Calculated properties

Formula  Space group  experiment  Theory  Result
ScNi2  Fd-3m  a = 6.906 Å (diffraction)  DFT (r2SCAN)  cell length a 6.856 Å
α-BeH<sub>2</sub>  #72  a = 4.16, b = 9.082, c = 7.707 Å (diffraction, on the paper's own axes)  r2SCAN+D4  cell length a 4.059 Å; unit-cell parameter b 8.899 Å; lattice parameter c 7.600 Å
alpha-Na<sub>2</sub>B<sub>4</sub>O<sub>7</sub>  -  -  BLYP  cell length a 6.672 Å; unit-cell parameter b 8.889 Å; lattice parameter c 10.744 Å; α 93.56 °; beta 94.03 °; unit cell angle ∠(a, b) 91.06 °
iron aluminum silicide Fe<sub>3</sub>Al<sub>2</sub>Si<sub>4</sub>  #63  a = 3.669, b = 12.385, c = 10.147 Å (293 K, diffraction, on the paper's own axes)  vdW-DF3-opt2  cell length a 3.638 Å; unit-cell parameter b 12.175 Å; lattice parameter c 10.044 Å
tetragonal PbTiO<sub>3</sub>  #99  a = 3.905, c = 4.152 Å (tetragonal, 298 K)  AM05  cell length a 3.820 Å; lattice parameter c 4.561 Å
α-Ge  -  a = 5.658 Å (diamond, table headed low temperature)  vdW-DF3-opt2  cell length a 5.718 Å
BaZnP<sub>2</sub>O<sub>7</sub>  #2  -  r2SCAN+rVV10  cell length a 5.295 Å; unit-cell parameter b 7.243 Å; lattice parameter c 7.554 Å; α 102.44 °; beta 92.19 °; unit cell angle ∠(a, b) 94.08 °
Ta-Pt compound TaPt<sub>3</sub>  #11  -  RPBE  cell length a 4.954 Å; unit-cell parameter b 5.630 Å; lattice parameter c 9.435 Å; beta 100.61 °
hexagonal Mn<sub>5</sub>Si<sub>3</sub>  #193  a = 6.912, c = 4.812 Å  SCAN  cell length a 6.928 Å; lattice parameter c 4.813 Å
potassium zinc tin selenide K<sub>2</sub>ZnSn<sub>2</sub>Se<sub>6</sub>  #130  a = 8.151, c = 19.57 Å (293 K, diffraction)  DFT (PBEsol)  cell length a 8.158 Å; lattice parameter c 19.465 Å
L21 Ni<sub>2</sub>TiGa  -  a = 5.88 Å (diffraction)  DFT (r2SCAN)  cell length a 5.833 Å
cesium dysprosium cadmium selenide CsDyCdSe<sub>3</sub>  #63  a = 4.242, b = 15.827, c = 11.083 Å (153 K, diffraction, on the paper's own axes)  hybrid DFT (HSE06)  cell length a 4.284 Å; unit-cell parameter b 16.216 Å; lattice parameter c 11.159 Å
CuCd(SeO<sub>3</sub>)<sub>2</sub>  #14  -  hybrid DFT (HSE06)  cell length a 7.440 Å; unit-cell parameter b 10.969 Å; lattice parameter c 7.357 Å; beta 95.14 °
HfMo2  Fd-3m  a = 7.545 Å (diffraction)  r2SCAN-L  cell length a 7.563 Å
delafossite CuAlO<sub>2</sub>  #166  a = 2.86, c = 16.95 Å (delafossite)  DFT (LDA)  cell length a 2.818 Å; lattice parameter c 16.722 Å
TmPt3  Pm-3m  a = 4.04 Å (X-ray powder diffraction)  DFT (PBEsol)  cell length a 4.030 Å